With PBE, we obtain for tetragonal barium dicarbide (remark: without LO-TO splitting) a highest zone-center phonon of 1846 cm-1. Experimentally, BaC2 (I4/mmm) has a highest zone-centre phonon of 1831 cm⁻¹ (powder, Raman).
With PET-OMat-S (machine-learned potential), we obtain for VHfO4 in I41md (remark: without LO-TO splitting) a highest zone-center phonon of 780 cm-1.
Calculations on L12 Ir3Zr (-0.5% biaxial strain in the (001) plane) with PBE (remark: without LO-TO splitting) yield a highest zone-center phonon of 204 cm-1.
With PET-OMAD-S (machine-learned potential), we obtain for Pt6PbSi2 in P-62m (remark: without LO-TO splitting) a highest zone-center phonon of 365 cm-1.
Calculations on aluminium trichloride (AlCl3) in C2/m (+1.2% biaxial strain in the (001) plane) with PBE+D3(BJ) (remark: without LO-TO splitting) yield a highest zone-center phonon of 433 cm-1.
With PET-MAD-S 1.6 (machine-learned potential), we obtain for ordered In0.5Ga0.25Al0.25Sb in P3m1 (remark: without LO-TO splitting) a highest zone-center phonon of 314 cm-1.
Calculations on Cd2Zn2S3Se in P3m1 (+3% biaxial strain in the (0001) plane, other dimensions held) with Stillinger-Weber (force field) (remark: without LO-TO splitting) yield a highest zone-center phonon of 418 cm-1.
Calculations on AlB2-type yttrium diboride (-1% biaxial strain in the (0001) plane) with r2SCAN (remark: without LO-TO splitting) yield a highest zone-center phonon of 630 cm-1.